Calculated properties

Pb2TiSrO6 in F-43m; MS2 (remark: doubtful: it includes the strain energy of another functional's geometry); enthalpy of formation: -2.02 eV atom⁻¹
Cd6SSe2Te3 in C2/m; PET-MAD-S 1.6 (machine-learned potential); arithmetic mean of the Voigt and Reuss shear moduli: 27.05 GPa; modulus of elasticity (Hill average): 70.31 GPa; Poisson's ratio (Voigt–Reuss–Hill average): 0.300; polycrystalline longitudinal sound velocity: 3.703 km s⁻¹; polycrystalline transverse sound velocity: 1.980 km s⁻¹; ΘD (elastic): 225.1 K
SnPt2S3Se3 in P3m1, -0.8% biaxial strain in the (0001) plane; evGW0@r²SCAN; calculated direct band gap: 1.791 eV
Zn2HgCdS4 in Ama2; Stillinger-Weber (force field); average volume per atom: 22.3 Å3/atom
Pb2SnSiP4 in I-4; PET-MAD-S 1.6 (machine-learned potential); average volume per atom: 25.3 Å3/atom
CoRuSi4 in R-3m; TPSS (remark: doubtful: it includes the strain energy of another functional's geometry); enthalpy of formation: -0.35 eV atom⁻¹
HgMnTe2 in R-3m, parallel (FM) spin order; hybrid DFT (HSE06); largest on-site spin moment: 3.985 Bohr magnetons
BaSrCa2Se8 in P422, on the lattice of BaSrCa2Te8; DFT (r2SCAN); calculated direct band gap: 1.643 eV
CdCN2 in R-3m, -2.4% biaxial strain in the (0001) plane, other dimensions held; DFT (r2SCAN); energy relative to the unstrained structure: 10.06 meV/atom; mean in-plane stress σ∥ (positive = tensile): -4.939 GPa
Al3Pd2U in P6/mmm; hybrid DFT (HSE06) (remark: not the ground state); net magnetization: 0.43 μ_B/atom
GaAgS2 in P-4m2, fixed AgGaSe2 cell; DFT (r2SCAN); average nearest-neighbor distance: 2.466 Å; average S-site bond length (4 nearest neighbors): 2.542 Å
MoAu4 in C2/m, +1% biaxial strain in the (010) plane; DFT (PBEsol); maximum distance from Mo to its first-shell neighbors: 2.865 Å; strain perpendicular to the (010) plane: -1.512 %
TaGa2PO8 in Cmmm, at 6 GPa; DD-r²SCANH; calculated band gap Eg: 3.85 eV
Ga2HgTe2Se2 in P1; hybrid DFT (HSE06); conduction-band effective mass: 0.13 m0
ScKC2O6 in R-3, fixed KTlC2O6 cell; hybrid DFT (HSE06); calculated band gap Eg: 5.82 eV
Mn4GeC2As in P-6m2; DFT (PBEsol); net magnetization: 0.84 μ_B/atom
Ti2CoCu in P4/mmm; DFT (r2SCAN) (remark: doubtful); net magnetization: 0.00 μ_B/atom
zircon-type VScO4, +3% (110) biaxial strain; TASK; calculated band gap Eg: 3.40 eV [experimental value: unstrained VScO4 (I41/amd): optical gap = 3.49 eV (77 K, lowest band of the luminescence excitation spectrum)]
Y4As3Bi in Cmmm; DFT (r2SCAN); average volume per atom: 26.3 Å3/atom
Ga3Se2S in P3m1, -0.75% biaxial strain in the (0001) plane; r²SCAN+D3(BJ); average volume per atom: 23.2 Å3/atom
epsilon-Fe2N-type W2C, -2% (11-20) biaxial strain; DFT (r2SCAN); R(589 nm): 51.60 %; real refractive index (589 nm): 3.377; imaginary part of the refractive index at 589 nm: 2.958; real refractive index (193 nm): 2.170; imaginary part of the refractive index at 193 nm: 2.261
PdSe2 in Fd-3m; r²SCAN+D3(BJ); crystallographic density Dx: 6.436 g cm⁻³; average nearest-neighbor distance: 2.501 Å; length of lattice vector a: 10.30 Å; d_min(Pd–any atom): 2.501 Å [experimental value: PdSe2 (distorted pyrite-type orthorhombic, Pbca): density = 6.77 g/cm³]
PdCo3Mn in Imm2, -3.6% (010) biaxial strain; DFT (PBEsol) (remark: doubtful); average volume per atom: 10.9 Å3/atom
SnMo3Nb3Ge in R3; WC; enthalpy of formation: -0.21 eV atom⁻¹
LaCoAuGa2 in P4/nmm; MACE-MPA-0 (machine-learned potential); average volume per atom: 19.5 Å3/atom
Pt2TiLi in P4/mmm; MACE-MPA-0 (machine-learned potential); elastic stiffness c11: 150.4 GPa; elastic stiffness c12: 163.0 GPa; elastic stiffness c13: 114.1 GPa; elastic stiffness c33: 261.9 GPa; elastic stiffness c44: 54.87 GPa
Ru2CeAs2 in I4/mmm, fixed CeRu2P2 cell; OFR2; calculated band gap Eg: 0.00 eV
Mo2Zr Laves phase; DFT (PBEsol); average volume per atom: 17.8 Å3/atom [experimental value: volume = 18.20 Å³/atom (diffraction)]
XeC2O4F2 in C2/m, at 0.5 GPa; rVV10; length of lattice vector a: 6.204 Å; b-axis lattice constant: 9.893 Å; unit-cell parameter c: 4.741 Å; crystallographic density Dx: 2.939 g cm⁻³; average nearest-neighbor distance: 1.467 Å; min. F–1NN distance: 2.057 Å
Al6CuNiRh2 in Amm2; PET-OMat-S (machine-learned potential); enthalpy of formation: -0.59 eV atom⁻¹
3R-CuGaO2; hybrid DFT (HSE06); calculated direct band gap: 3.826 eV [experimental value: CuGaO2 (Pna21): optical gap = 1.47 eV (at an unstated temperature, by diffuse reflectance, on a powder)]
IrRu2Ti3 in I4/mmm, I4/mmm configuration, 67% heteroatomic pairs; DFT-LDA (remark: doubtful: it includes the strain energy of another functional's geometry); enthalpy of formation: -0.80 eV atom⁻¹